formula  space group  case  theory  remark  result  experimental value
SrO2  Cmcm  Ba substituting for Sr, 25% Ba  HSE06  -  theoretical largest gap near EF 4.345 eV; theoretical gap between the highest occupied and lowest unoccupied levels 4.345 eV  -
ST12 Ge  -  point defect Mg_Ge (site 1 of 2), site fraction 1/48  GFN1-xTB (tight binding)  -  theoretical largest gap near EF 0.211 eV; theoretical gap between the highest occupied and lowest unoccupied levels 0.000 eV  -
Hf2Sn2S3Se5  P3m1  neutral Sn-on-Hf antisite (site 1 of 2), 36-atom cell  HSE06  -  theoretical largest gap near EF 0.614 eV; theoretical gap between the highest occupied and lowest unoccupied levels 0.614 eV  -
Ga3Al3PAs5  P1, No. 1  neutral point defect V_Ga (site 2 of 3), supercell of 24 atoms  HSE06  doubtful: the moment doesn't fit the electron count, so bands are partly filled on this k-mesh  theoretical largest gap near EF 1.040 eV; theoretical gap between the highest occupied and lowest unoccupied levels 0.000 eV; net spin magnetization integrated over the cell 1.25 Bohr magnetons; highest spin moment of any atom 0.284 Bohr magnetons  -
CdZn2S3  P63mc  Au substituting for Zn (site 2 of 2), 1 in 16  r2SCAN  doubtful: the moment doesn't fit the electron count, so bands are partly filled on this k-mesh  theoretical largest gap near EF 1.570 eV; theoretical gap between the highest occupied and lowest unoccupied levels 0.000 eV  -
MgCr2O4  Cmcm, No. 63  neutral point defect V_O (next to 4 Cr), supercell of 42 atoms  HSE12s  not the ground state  theoretical largest gap near EF 1.853 eV; theoretical gap between the highest occupied and lowest unoccupied levels 1.853 eV; net spin magnetization integrated over the cell 36 Bohr magnetons; highest spin moment of any atom 2.909 Bohr magnetons  MgCr2O4 (Fd-3m): band gap 3.47 eV (nanostructure, UV-vis absorbance)
PbBi3Fe3TiO12  P1, No. 1  -  HSE06  not the ground state  theoretical largest gap near EF 2.849 eV; theoretical gap between the highest occupied and lowest unoccupied levels 2.849 eV; highest spin moment of any atom 3.979 Bohr magnetons  -
MgCd5Te6  P2, No. 3  -  GW (G0W0@HSE06)  -  theoretical largest gap near EF 1.927 eV; theoretical gap between the highest occupied and lowest unoccupied levels 1.927 eV  -
Mg2SiTe4  I-42m  Bi substituting for Si, 1 in 8  PBEsol  -  theoretical largest gap near EF 1.099 eV; theoretical gap between the highest occupied and lowest unoccupied levels 0.071 eV  -
Cd8S3Se5  P3m1, No. 156  -  HSE06  -  theoretical largest gap near EF 1.641 eV; theoretical gap between the highest occupied and lowest unoccupied levels 1.641 eV  -
Sr2SnO4  P42/ncm, No. 138  -  HSE06  -  theoretical largest gap near EF 4.646 eV; theoretical gap between the highest occupied and lowest unoccupied levels 4.646 eV  Sr2SnO4 (Cmce): optical gap 4.6 eV (roughly, at an unstated temperature, by optical absorption)
CsMgTlF4  I4mm, No. 107  -  HSE06  -  theoretical largest gap near EF 5.569 eV; theoretical gap between the highest occupied and lowest unoccupied levels 5.569 eV  -
ZnSnAsSb  Cc, No. 9  -  HSE06  -  theoretical largest gap near EF 0.448 eV; theoretical gap between the highest occupied and lowest unoccupied levels 0.448 eV  -
Li6Nb2O7  P-1, No. 2  point defect P_O (site 3 of 4), P doping level: 14.3%  HSE06  -  theoretical largest gap near EF 1.383 eV; theoretical gap between the highest occupied and lowest unoccupied levels 0.000 eV  -
Cd4GeSiO8  P2/m, No. 10  -  PBEsol  -  theoretical largest gap near EF 0.788 eV; theoretical gap between the highest occupied and lowest unoccupied levels 0.788 eV  -
TiN3Cl3  P-1, No. 2  -  HSE06+D3(BJ)  -  theoretical largest gap near EF 3.566 eV; theoretical gap between the highest occupied and lowest unoccupied levels 3.566 eV  -
Cs2Ag2ZrS3Se  P1, No. 1  -  DD-PBE0  -  theoretical largest gap near EF 3.552 eV; theoretical gap between the highest occupied and lowest unoccupied levels 3.552 eV  -
FrMnBr3  P63/mmc, No. 194  -  r2SCAN  not the ground state  theoretical largest gap near EF 2.328 eV; theoretical gap between the highest occupied and lowest unoccupied levels 2.328 eV  -
FrAuSe  Cmcm  -  DD-r2SCANH  -  theoretical largest gap near EF 3.197 eV; theoretical gap between the highest occupied and lowest unoccupied levels 3.197 eV  -
BaTiV2O8  C2/m, No. 12  -  DSH  -  theoretical largest gap near EF 5.383 eV; theoretical gap between the highest occupied and lowest unoccupied levels 5.383 eV  -
MgCdZn2O4  P-42m, No. 111  -  TASK  -  theoretical largest gap near EF 2.198 eV; theoretical gap between the highest occupied and lowest unoccupied levels 2.198 eV  -
LaBiO2Te  I4mm, No. 107  -  HSE06  -  theoretical largest gap near EF 1.414 eV; theoretical gap between the highest occupied and lowest unoccupied levels 1.414 eV  -
SrSnO3  Cmcm, No. 63  -  DD-r2SCANH  -  theoretical largest gap near EF 5.332 eV; theoretical gap between the highest occupied and lowest unoccupied levels 5.332 eV  SrSnO3 (perovskite, Pnma): optical gap 4.06 eV
SnTiO3  P-1, No. 2  point defect Pb_Sn, site fraction 1/6  DD-RSH-CAM  -  theoretical largest gap near EF 4.246 eV; theoretical gap between the highest occupied and lowest unoccupied levels 4.246 eV  undoped SnTiO3 (R-3): band gap 1.82 eV (powder, diffuse reflectance)
TlHSnF6  P1, No. 1  -  HSE06  -  theoretical largest gap near EF 5.261 eV; theoretical gap between the highest occupied and lowest unoccupied levels 5.261 eV  -
epsilon-MoO3  -  point defect P_Mo, site fraction 1/8  DD-r2SCANH  -  theoretical largest gap near EF 3.177 eV; theoretical gap between the highest occupied and lowest unoccupied levels 3.177 eV; net spin magnetization integrated over the cell 1 Bohr magnetons; highest spin moment of any atom 0.679 Bohr magnetons  undoped MoO3 (orthorhombic alpha-MoO3, Pnma): band gap 3.2 eV
WCl3Br  C2/m, No. 12  point defect I_Cl (2-fold site), I doping level: 2.78%  r2SCAN+D3(BJ)  doubtful: the result may have an error that comes from the set-up or the analysis  theoretical largest gap near EF 0.312 eV  -
Ga5Al3P5As3  P1  Si substituting for Al (next to 1 As, 1 Ga and 2 P), 1 in 6  HSE06  -  theoretical largest gap near EF 1.000 eV; theoretical gap between the highest occupied and lowest unoccupied levels 0.000 eV  -
In2Ga3As4Sb  I-4m2, No. 119  neutral point defect As_In, supercell of 30 atoms  HSE06  -  theoretical largest gap near EF 0.506 eV; theoretical gap between the highest occupied and lowest unoccupied levels 0.506 eV  -
ZnSe  R3m, No. 160  -  MS1  -  theoretical largest gap near EF 1.757 eV; theoretical gap between the highest occupied and lowest unoccupied levels 1.757 eV  ZnSe (phase not stated): band gap 2.7 eV (300 K, direct; zincblende and wurtzite not distinguished)
Ga2AlB5N8  R3m  C substituting for N (site 6 of 8), 3.12% C  HSE06  -  theoretical largest gap near EF 1.444 eV; theoretical gap between the highest occupied and lowest unoccupied levels 0.000 eV; highest spin moment of any atom 0.328 Bohr magnetons  -
MgCd5HgTe7  P1, No. 1  neutral point defect Mg_Cd (site 2 of 5), supercell of 28 atoms  EV93  -  theoretical largest gap near EF 1.240 eV; theoretical gap between the highest occupied and lowest unoccupied levels 1.240 eV  -